DFT results

[MACE-MPA-0 (machine-learned potential)] triclinic ZnCd2Hg3Te6 [P1]: Voigt–Reuss–Hill shear modulus = 13.82 GPa, VRH-averaged elastic modulus E = 36.67 GPa, highest Γ-point phonon frequency of the simulation cell = 151.6 1/cm, E_mix (ref. ZnHgTe2 and CdHgTe2, both Cm) = 1.054 meV atom⁻¹, Poisson's ratio (Voigt–Reuss–Hill average) = 0.327, longitudinal sound velocity vl (polycrystalline) = 2.885 km s⁻¹
[GGA-PBEsol] InGaNAs, (11-20) thin film, with a thickness of about 7 Å, orientation given in the ordered crystal's own axes: computed bandgap = 0.19 eV
[MACE-MPA-0 (machine-learned potential)] trigonal HfMoCN [P3m1]: C44 = 45.14 GPa, Poisson's ratio (Voigt–Reuss–Hill average) = 0.337, longitudinal sound velocity vl (polycrystalline) = 5.917 km s⁻¹, isotropic aggregate VS = 2.933 km s⁻¹, Debye temperature derived from elastic moduli = 436.2 K
[PBE+D3(BJ)] trigonal TiMo3S4Te4 [P3m1]: unit cell dimension a = 3.342 Å, cell length c = 25.73 Å
[PET-OMAD-S (machine-learned potential)] orthorhombic GeSc2Se2Te2 [Imm2], (100) surface plane, 8.4 Å thick film: surface energy = 0.29 J/m2
[HSE] ordered In0.5Ga0.5Se, freestanding sheet (remark: doubtful): valence band maximum below the vacuum level = 6.34 eV
[GGA-PBE] TaVN2 [P-6m2], (11-20) surface, 5.7 Å film: workfunction = 4.21 eV
[PBE+D3(BJ)] orthorhombic BiIr2NbS8 [Pmn21], freestanding sheet, 2 layers thick (remark: doubtful): conduction band minimum below the vacuum level = 5.56 eV
[PBE+D3] rhombohedral InAlO3 [R3c], (11-20) surface plane, 5.2 Å thick film: conduction band minimum below the vacuum level = 4.87 eV
[GGA-PBE] MgGeP2 [Pna21], Al substituting for Ge, 1 in 8: substitution energy = -0.12 eV
[vdW-DF] monoclinic cesium chromium trichloride [C2/m] (remark: not the ground state): computed bandgap = 0.24 eV
[r2SCAN+rVV10] monoclinic TiVSi4 [P2/c] (remark: doubtful: it includes the strain energy of another functional's geometry): E_form = -0.50 eV per atom
[PBE+D3] InGaS2 [P-6m2], neutral In vacancy, 32-atom cell (remark: doubtful: the moment doesn't fit the electron count, so bands are partly filled on this k-mesh): net spin magnetic moment per cell = 0.552 Bohr magnetons, largest atomic spin magnetic moment = 0.050 Bohr magnetons
[GGA-PBE] monoclinic ordered Ga0.2Al0.8Sb [Cm], V_Al^{0} defect (site 1 of 4), 30-atom simulation cell, with respect to the elemental phases (remark: doubtful): defect formation energy = 2.43 eV
[GGA-PBE] cubic zirconium nitride, (110) surface plane, 9.7 Å thick film: D(E) averaged from about 0.2 eV below to about 0.2 eV above EF = 0.340 states/eV per atom
[r²SCAN] TiNbO4 [Cmmm], (100) surface, 16.6 Å film: D(E) averaged from about 0.2 eV below to about 0.2 eV above EF = 0.473 states/eV per atom
[MEAM (force field)] orthorhombic MnFe3 [Cmmm]: Voigt–Reuss–Hill shear modulus = 77.10 GPa, VRH-averaged elastic modulus E = 200.1 GPa, Poisson's ratio (Voigt–Reuss–Hill average) = 0.297, longitudinal sound velocity vl (polycrystalline) = 5.857 km s⁻¹, isotropic aggregate VS = 3.146 km s⁻¹, Debye temperature derived from elastic moduli = 458.6 K
[GGA-PBEsol] NbNO [C2/m] (remark: doubtful: it includes the strain energy of another functional's geometry): E_form = -1.81 eV per atom
[GGA-PBEsol] CuPt-ordered In0.5Al0.5P [R3m]: E_form = -0.38 eV per atom
[r²SCAN] orthorhombic Si4C3Ge [Amm2]: unit cell dimension a = 3.207 Å, lattice constant b = 6.663 Å, cell length c = 9.443 Å
[GGA-PBE] hexagonal In2MnFeO6 [P-6m2], Cl_O defect (next to 1 Fe and 3 In), dopant: Cl, 16.7% (remark: not the ground state; doubtful): unit cell dimension a = 3.411 Å, cell length c = 14.85 Å, per-atom volume change ΔV/V0 = 23.47 %
[PBE+D4] InGaTe2 [P63mc], sheet, 1 layer (remark: doubtful): electron band mass = 0.12 m₀
[GGA-PBEsol] trigonal ordered Mg0.5Zn0.5O [P3m1], Fe_Zn defect (site 2 of 3), dopant: Fe, 11.1% (remark: doubtful: the moment doesn't fit the electron count, so bands are partly filled on this k-mesh): net spin magnetic moment per cell = 4.462 Bohr magnetons, largest atomic spin magnetic moment = 3.344 Bohr magnetons
[rev-vdW-DF2] orthorhombic boron nitride [Fmm2]: average volume per atom = 8.9 Å3/atom [experiment: BN (F-43m): volume = 5.91 Å³/atom (diffraction)]
[GGA-PBEsol] In2AlP3 [P-3m1], neutral P vacancy (next to 3 Al and 3 In), 24-atom cell: average nearest-neighbor outward relaxation at the defect site = 0.118 Å, greatest distance moved by any host atom = 0.205 Å
[GGA-PBEsol] tetragonal ordered Ba0.5Sr0.5Si2 [I-4m2], (100) surface plane, 9.0 Å thick film: surface energy = 0.84 J/m2
[SevenNet-0 (machine-learned potential)] CuAl2-type AgIn2: average volume per atom = 23.6 Å3/atom [experiment: volume = 22.17 Å³/atom (diffraction)]
[GGA-PBEsol] Sc2O3 [C2/m], (100) surface, 5.6 Å film: conduction band minimum below the vacuum level = 2.59 eV
[RPBE] gold, (111) thin film, approximately 7 Å thick, with Ni on the outermost Au sites: D(E) averaged from about 0.2 eV below to about 0.2 eV above EF = 2.247 states/eV per atom, spin polarization near the Fermi level = -83.21 %, largest atomic spin magnetic moment = 0.774 Bohr magnetons
[GGA-PBE] monoclinic In3Ga4AlP8 [Pm], Si_Ga defect (site 2 of 4), 1 in every 8 substituted: unit cell dimension a = 7.006 Å, lattice constant b = 4.001 Å, cell length c = 13.22 Å, average of the 4 shortest interatomic distances from the doping site = 2.330 Å, per-atom volume change ΔV/V0 = -0.144 %
[PBE+D3] rhombohedral antimony trisulfide [R-3m], freestanding sheet, 2 layers thick: conduction band minimum below the vacuum level = 5.12 eV
[r2SCAN+rVV10] ordered NbTe1.5S0.5, freestanding sheet (remark: doubtful: it includes the strain energy of another functional's geometry): E_form = -0.62 eV per atom